Simulation summary

When the (11-20) CuPt-ordered InGaSb2 surface (t_film = 9.1 Å) is calculated with DFT (PBEsol) (remark: doubtful: it includes the strain energy of another functional's geometry), the surface energy is 0.46 J/m2.
We ran DFT (PBEsol) on the (100) As1 In2 P1 surface (Pmn21) (t_film = 4.3 Å) (remark: doubtful: it includes the strain energy of another functional's geometry) and found that its surface energy is 0.49 J/m2.
When the (11-20) Mo1 Ru1 surface (P-6m2) (t_film = 6.9 Å) is calculated with DFT (PBEsol), the surface energy is 3.03 J/m2.
When the (10-10) surface of C14 Laves phase TiFe2 (P63/mmc) (11.9 Å film) is calculated with MACE-MPA-0 (machine-learned potential), the surface energy is 2.59 J/m2.
We ran DFT (PBEsol) on Al5 As2 P2 Sb1 (P1) and found that its volume is 23.0 Å³/atom.
We ran RPBE on the (110) C4 Hf2 Nb1 Ta1 surface (P4/mmm) (t_film = 6.8 Å) and found that its work function is 2.98 eV.
We ran r2SCAN meta-GGA on the (100) Co2 Ni1 Si6 surface (Immm) (t_film = 3.8 Å) and found that its density of states within about 0.2 eV of the Fermi level is 0.489 states/eV per atom.
We ran PBE+D3(BJ) on an ultrathin sheet of tetragonal SnO (N = 4 layers) and found that its cleavage energy is 0.58 J/m2.
When F substituting for C (F_C) in C1 Hf1 N1 W1 (P3m1) (1 out of 9) is calculated with r2SCAN meta-GGA, the substitution energy is -0.92 eV.
We ran DFT (PBE) on a neutral missing S atom (V_S) in Cu1 Ga1 S1 Se1 (Cc) (+0.75% biaxial strain in the (001) plane ({001} in the parent tetragonal cell), 32-atom supercell) and found that its mean outward shift of the defect site's first shell of neighbours is 0.116 Å and its largest shift of a host atom is 0.667 Å.
When Te substituting for P (Te_P) (site 2 of 4) in Al5 As2 Ga1 P4 (Cm) (1 out of 12) is calculated with r2SCAN meta-GGA, the density of states within about 0.4 eV of the Fermi level is 0.137 states/eV per atom.
We ran PBEsol+D3(BJ) on I substituting for Se in CdBeSeTe (P3m1) (1 in 9) (remark: doubtful: it includes the strain energy of another functional's geometry) and found that its substitution energy is 1.44 eV.
We ran PET-OMAD-S (machine-learned potential) on PdPtTe2 (C2/m) and found that its volume is 22.2 Å³/atom.
When Ta3C2Si (P63/mmc) is calculated with r2SCAN meta-GGA, the lattice constant a is 3.159 Å and the lattice constant c is 17.75 Å.
We ran DFT (PBEsol) on a neutral missing Hf atom (V_Hf) in C1 Hf2 N1 (R-3m) (52-atom supercell, referenced to the pure elements) and found that its defect formation energy is 5.47 eV.
We ran rev-vdW-DF2 on a sheet of GeTe3S (Cm) (1 layer) and found that its cleavage energy is 0.36 J/m2.
When an ultrathin sheet of Br2 Cu1 Li1 (P-4m2) (N = 4 layers) is calculated with HSE06 hybrid DFT, the electron affinity is 3.01 eV.
We ran DFT (PBE) on Cl1 I3 Li4 (Pm-3m) and found that its shear modulus (Hill average) is 13.20 GPa, its Young's modulus (Hill average) is 32.84 GPa, its highest zone-centre vibration of the computed cell is 198.3 cm⁻¹, its Poisson's ratio (Hill average) is 0.244, its longitudinal speed of sound in a polycrystal is 3.257 km/s and its transverse speed of sound in a polycrystal is 1.896 km/s.
We ran DFT (PBEsol) on the (010) surface of TiW (Cmmm) (9.0 Å film) and found that its density of states within about 0.2 eV of the Fermi level is 1.417 states/eV per atom.
When O3 Sr1 Ta1 (R-3m) is calculated with r²SCAN+rVV10, the volume is 13.0 Å³/atom.
We ran DFT (PBEsol) on the (11-20) 2H-CuAlO2 surface (P63/mmc) (t_film = 7.1 Å) and found that its electron affinity is 3.11 eV.
In the lab, ThN (Fm-3m) shows a work function of 3.1 eV. We ran DFT (PBEsol) on the (001) NaCl-type ThN surface (t_film = 10.2 Å) and found that its work function is 2.18 eV.
When the (001) Co1 Fe4 surface (I4/mmm) (t_film = 21.4 Å) is calculated with r²SCAN+rVV10 (remark: doubtful: it includes the strain energy of another functional's geometry), the surface energy is 2.97 J/m2.
We ran optB88-vdW on the (11-20) Fe1 Ni1 surface (P-6m2) (t_film = 6.2 Å) and found that its work function is 4.02 eV.
When C substituting for N (site 1 of 4) in Sc2InGaN4 (Pmm2) (1 in 16) is calculated with DFT (PBE), the lattice constant a is 3.220 Å, the lattice constant b is 4.553 Å, the lattice constant c is 6.344 Å, the mean distance from the doped site to its 6 nearest neighbours is 2.285 Å and the change in volume per atom is 0.756 %.
We ran r2SCAN meta-GGA on Sb substituting for P (Sb_P) in La1 P2 Ru2 (I4/mmm) (1 out of 10) and found that its lattice constant a is 4.062 Å, its lattice constant c is 11.01 Å, its mean distance from the doped site to its 4 nearest neighbours is 2.600 Å and its change in volume per atom is 2.319 %.
In the lab, the (110) surface of In1 P1 (F-43m) shows an ionisation energy of 5.85 eV ((110) face, photoemission). We ran PBE+D3(BJ) on the (110) In1 P1 surface (t_film = 12.5 Å) and found that its ionization energy is 5.19 eV.
We ran DFT (PBEsol) on the (110) Cu1 Ir1 surface (P4/mmm) (t_film = 15.0 Å) and found that its surface energy is 2.49 J/m2.
We ran PW91 on the (11-20) Hf2 Ni1 Pt1 Sn2 surface (R3m) (t_film = 4.4 Å) and found that its ionization energy is 3.99 eV.
We ran PBEsol+U on O12 Pb2 Sn1 Sr2 Ti2 Zr1 (I4mm) (remark: doubtful: it includes the strain energy of another functional's geometry) and found that its energy of mixing from SrPbZrTiO6 and SrPbSnTiO6 in the P4mm structure is -8.966 meV/atom.
When the (11-20) surface of HfTi2 (P-6m2) (9.3 Å film) is calculated with DFT (PBEsol), the work function is 4.36 eV.
When N2 Ti1 V1 W2 (Imm2) is calculated with PET-OMAD-S (machine-learned potential), the shear modulus (Hill average) is 118.3 GPa, the Young's modulus (Hill average) is 308.7 GPa, the Poisson's ratio (Hill average) is 0.304, the longitudinal speed of sound in a polycrystal is 5.924 km/s, the transverse speed of sound in a polycrystal is 3.141 km/s and the elastic Debye temperature is 464.2 K.